Simulation summary

N3P5Sn4 (R3) by r²SCAN -> lattice constant a 8.384 Å, lattice constant c 10.05 Å, density 5.470 g/cm³, mean distance to the nearest neighbour 2.002 Å
FeNi (Pm-3m) by GGA-PBEsol -> lattice constant a 2.807 Å, density 8.604 g/cm³, mean distance to the nearest neighbour 2.431 Å, shortest distance from Ni to another atom 2.431 Å; vs measured: FeNi (tetrataenite, P4/mmm): density = 8.275 g/cm³ (calculated from cell)
In2Al3AsP4 (R3m), -1.6% biaxial strain in the (0001) plane by HSE -> lattice constant a 3.949 Å, lattice constant c 49.82 Å, density 3.772 g/cm³, mean distance to the nearest neighbour 2.411 Å, shortest distance from In to its first shell of neighbours 2.485 Å, longest distance from In to its first shell of neighbours 2.551 Å
Mn2C (Pnnm) by GGA-PBEsol -> lattice constant a 4.344 Å, lattice constant b 4.612 Å, lattice constant c 2.794 Å, density 7.232 g/cm³, mean distance to the nearest neighbour 1.913 Å, shortest distance from C to its first shell of neighbours 1.913 Å
CoFeSi (P63/mmc) by r²SCAN -> lattice constant a 3.949 Å, lattice constant c 4.927 Å, density 7.129 g/cm³, mean distance to the nearest neighbour 2.341 Å
Nb5Te4 (I4/m), under biaxial strain of -0.5% in the (001) plane by r²SCAN -> lattice constant a 10.32 Å, lattice constant c 3.723 Å, density 8.165 g/cm³, mean distance to the nearest neighbour 2.802 Å, shortest distance from Nb to its first shell of neighbours 2.784 Å, longest distance from Nb to its first shell of neighbours 3.008 Å; vs measured: unstrained Nb5Te4 (I4/m): a = 10.231, c = 3.719 Å (diffraction)
ordered Ta0.5Nb0.5RuCu2 (Pmm2), +1% [001] uniaxial strain by r²SCAN -> lattice constant a 3.624 Å, lattice constant b 3.895 Å, lattice constant c 7.757 Å, density 11.07 g/cm³, mean distance to the nearest neighbour 2.595 Å, shortest distance from Ta to its first shell of neighbours 2.533 Å
Fe3Co3PdNi5 (Pmm2), at 8 GPa by GGA-PBEsol -> lattice constant a 3.493 Å, lattice constant b 3.529 Å, lattice constant c 10.42 Å, density 9.617 g/cm³, mean distance to the nearest neighbour 2.438 Å, shortest distance from Co to its first shell of neighbours 2.420 Å
Ca2Nb2O7 (C2/m), +1% biaxial strain in the (001) plane by r²SCAN -> lattice constant a 6.868 Å, lattice constant b 9.761 Å, lattice constant c 5.417 Å, density 3.525 g/cm³, mean distance to the nearest neighbour 1.941 Å, shortest distance from O to its first shell of neighbours 1.834 Å; vs measured: unstrained Ca2Nb2O7 (phase not stated): density = 4.39 g/cm³
U2Co3Si (P63/mmc), +2.4% biaxial strain in the (0001) plane by GGA-PBEsol -> lattice constant a 5.158 Å, lattice constant c 7.309 Å, density 13.43 g/cm³, mean distance to the nearest neighbour 2.456 Å, shortest distance from Co to its first shell of neighbours 2.362 Å, longest distance from Co to its first shell of neighbours 2.898 Å; vs measured: unstrained U2Co3Si (MgZn2 type, P63/mmc): a = 5.139, c = 7.585 Å
ordered In0.6Al0.4P0.8Sb0.2 (R3m) by r²SCAN -> lattice constant a 4.151 Å, lattice constant c 50.95 Å, density 4.221 g/cm³, mean distance to the nearest neighbour 2.503 Å
Ni4PtRuSi6 (Pmm2) by r²SCAN -> lattice constant a 3.036 Å, lattice constant b 3.331 Å, lattice constant c 14.48 Å, density 7.930 g/cm³, mean distance to the nearest neighbour 2.337 Å
Co3Ge3NiSi (R3) by r²SCAN -> lattice constant a 6.439 Å, lattice constant c 7.857 Å, density 8.502 g/cm³, mean distance to the nearest neighbour 2.348 Å, shortest distance from Ge to its first shell of neighbours 2.357 Å, longest distance from Ge to its first shell of neighbours 2.846 Å
ordered In0.6Al0.4Sb0.6As0.4 (Cm) by HSE -> lattice constant a 14.56 Å, lattice constant b 4.385 Å, lattice constant c 10.69 Å, density 5.103 g/cm³, mean distance to the nearest neighbour 2.588 Å, β of the conventional cell 119.4 °
ErGa4Ti2 (I4/mmm), under biaxial strain of +0.5% in the (001) plane by GGA-PBEsol -> lattice constant a 6.730 Å, density 7.470 g/cm³, mean distance to the nearest neighbour 2.689 Å; vs measured: unstrained ErGa4Ti2 (YbMo2Al4 type, I4/mmm): a = 6.706, c = 5.47 Å (powder diffraction), density = 7.32 g/cm³ (X-ray density, powder diffraction)
Al5N2PAs2 (R3m), R3m order with 40% unlike pairs by r²SCAN -> lattice constant a 3.615 Å, lattice constant c 44.96 Å, density 3.365 g/cm³, mean distance to the nearest neighbour 2.123 Å